Computed values

Mg2TiSiO6 (R3), -3% uniaxial strain along [1-100]
functional: DFT (PBE)
lattice constant c: 13.79 Å
theoretical density: 3.810 g/cm^3
average nearest-neighbour interatomic distance: 1.856 Å
minimum first-shell coordination distance d_min of Mg: 2.016 Å
maximum first-shell Mg–neighbour separation r_max: 2.215 Å
average strain perpendicular to the loading direction: 0.869 %

InAsS4, two-dimensional structure, +1% biaxial strain in its plane
functional: MACE-MPA-0 (machine-learned potential)
strain energy Es: 1.501 meV/atom
average in-plane stress (tensile positive): 0.622 N/m

Hf3ZrO8 (hafnium zirconium oxide) (P1), +1% biaxial strain in the (001) plane
functional: DFT (PBEsol)
maximum first-shell Hf–neighbour separation r_max: 2.237 Å
(001) out-of-plane strain: -0.694 %

MnCo3PbGa3 intermetallic (R3), -2% biaxial strain in the (0001) plane
functional: PET-OMat-S (machine-learned potential)
remark: doubtful: it relaxed to a cell whose proportions differ from the given one's by over 8%
atomic volume: 15 Å³/atom

PbRuN2 (R3m)
functional: DFT (PBE)
theoretical electronic band gap: 0.0 eV

CoFe (R-3m)
functional: DFT (PBEsol)
atomic volume: 11 Å³/atom
expt.: CoFe (Pm-3m): volume 11.66 Å³/atom (diffraction)

Sr3ZrTi2O9 (P-3m1), -1.5% biaxial strain in the (11-20) plane
functional: rigid-ion Morse (force field)
atomic volume: 13 Å³/atom

Ba2TiPbO6 (barium titanium lead oxide) (Fm-3m)
functional: MACE-MPA-0 (machine-learned potential)
remark: without LO-TO splitting
highest phonon wavenumber at q = 0 (without LO–TO splitting): 691 cm⁻¹

Sr2HfTiO6 (strontium hafnium titanium oxide) (P4mm)
functional: DFT (PBE)
remark: doubtful
directional harmonic mean hole mass ⟨1/mh*⟩⁻¹: 1.411 m_0

MgCdZnO3 (magnesium cadmium zinc oxide) (P3m1), -0.5% biaxial strain in the (0001) plane
functional: DFT (PBEsol)
a-axis length: 3.327 Å
lattice constant c: 16.43 Å
theoretical density: 5.276 g/cm^3
average nearest-neighbour interatomic distance: 2.011 Å
minimum first-shell coordination distance d_min of Mg: 1.960 Å
maximum first-shell Mg–neighbour separation r_max: 2.012 Å

C3Si2 (R3m), -2% biaxial strain in the (11-20) plane
functional: DFT (PBEsol)
atomic volume: 9 Å³/atom

NaBiS2 (I41/amd)
functional: rVV10
average electron effective mass: 0.15 m_0

HgZn3Se4 (mercury zinc selenide) (Cm)
functional: DFT (PBE)
directional harmonic mean hole mass ⟨1/mh*⟩⁻¹: 0.161 m_0

SnGe9Si2 (P3m1), +1.2% biaxial strain in the (0001) plane
functional: DFT (PBEsol)
strain energy Es: 3.070 meV/atom
mean in-plane stress (negative in compression): 1.782 GPa

Pb2ZnS2Se (P3m1)
functional: DFT (PBEsol)
frequency of the lowest Γ-point optical mode (negative values denote imaginary frequencies): 40.91 cm⁻¹

TiAu intermetallic (Pmma), at 9 GPa
functional: WC
mean density of states in a window of roughly ±0.4 eV centred on EF: 1.011 states/eV per atom
spin polarisation of the electronic states near the Fermi level: 5.32 %
maximum local spin moment: 0.294 Bohr magnetons
expt.: TiAu (orthorhombic Pmma) at ambient pressure: ordered moment 0.15 μB (for Ti, neutron diffraction)

In3AlP4 (indium aluminum phosphide) (P-4m2)
functional: RPBE
atomic volume: 26 Å³/atom

WMoS2Se2, two-dimensional structure, -0.8% biaxial strain in its plane
functional: PET-OMat-S (machine-learned potential)
strain energy Es: 1.742 meV/atom
average in-plane stress (tensile positive): -1.156 N/m

InGaO3 (indium gallium oxide) (Cm), -1.5% uniaxial strain along [010]
functional: PET-OMat-S (machine-learned potential)
strain energy Es: 1.594 meV/atom
axial stress under uniaxial loading (tensile positive): -2.729 GPa

Cd3SeTe2 (Imm2), at 4 GPa
functional: PET-MAD-S 1.6 (machine-learned potential)
atomic volume: 30 Å³/atom

LaFeSe3 (lanthanum iron selenide) (Pm-3m)
functional: SevenNet-l3i5 (machine-learned potential)
vL (polycrystal): 3.860 km s⁻¹
polycrystalline transverse sound velocity: 1.746 km s⁻¹
Debye temperature ΘD from the average sound velocity: 209.0 K

ZrW5N6 (zirconium tungsten nitride) (C2/m)
functional: DFT (PBEsol)
ΔEf: -0.4 eV per atom

C15 HfZn2, +4.5% shear strain between [001] and [110]
functional: revPBE
mean density of states in a window of roughly ±0.2 eV centred on EF: 1.087 states/eV per atom

Ba2MoCrO6 (barium molybdenum chromium oxide) (I4/mmm)
functional: r2SCAN meta-GGA
net magnetization: 0.2 μB/atom

KLaRu2O6 (potassium lanthanum ruthenium oxide) (P4/mmm), +4.5% shear strain between [100] and [001]
functional: DFT (PBE)
average nearest-neighbour interatomic distance: 2.113 Å
minimum first-shell coordination distance d_min of Ru: 1.882 Å
maximum first-shell Ru–neighbour separation r_max: 2.035 Å

ZrO2 (zirconium oxide) (Pbcn)
functional: DFT (PBEsol)
maximum first-shell Zr–neighbour separation r_max: 2.175 Å

Ta2WMoS8 (tantalum tungsten molybdenum sulfide) (Cm)
functional: PBE+D3(BJ)
ΔEf: -1.1 eV per atom

KNbO3 (Pm-3m)
functional: DFT (PBEsol)
remark: without LO-TO splitting
highest phonon wavenumber at q = 0 (without LO–TO splitting): 487 cm⁻¹
expt.: highest zone-centre phonon 815 cm⁻¹ (cubic, 1180 K, LO3 mode, IR reflectance)

HfTiO4 (P21/c)
functional: HSE06 hybrid DFT
theoretical smallest valence-to-conduction band gap at the same k-point: 3.767 eV

MgO (magnesium oxide) (P4_2/mnm)
functional: DFT (PBEsol)
G_VRH: 36.37 GPa
polycrystalline Young's modulus (Hill): 98.38 GPa
c11: 122.3 GPa
c12: 96.25 GPa
c13: 96.17 GPa
expt.: MgO (Fm-3m): shear modulus 131 GPa, Young's modulus 310 GPa (ceramic, 298 K)

Hf2SnGeO8 (Cmmm), +1.5% biaxial strain in the (010) plane
functional: mBJ
directional harmonic mean hole mass ⟨1/mh*⟩⁻¹: 2.181 m_0

CuSnO2 (copper tin oxide) (P4mm), on the lattice of CdSnO2
functional: r²SCAN+rVV10
mean density of states in a window of roughly ±0.2 eV centred on EF: 0.450 states/eV per atom
Fermi velocity averaged over the Fermi surface: 3.162 10⁵ m/s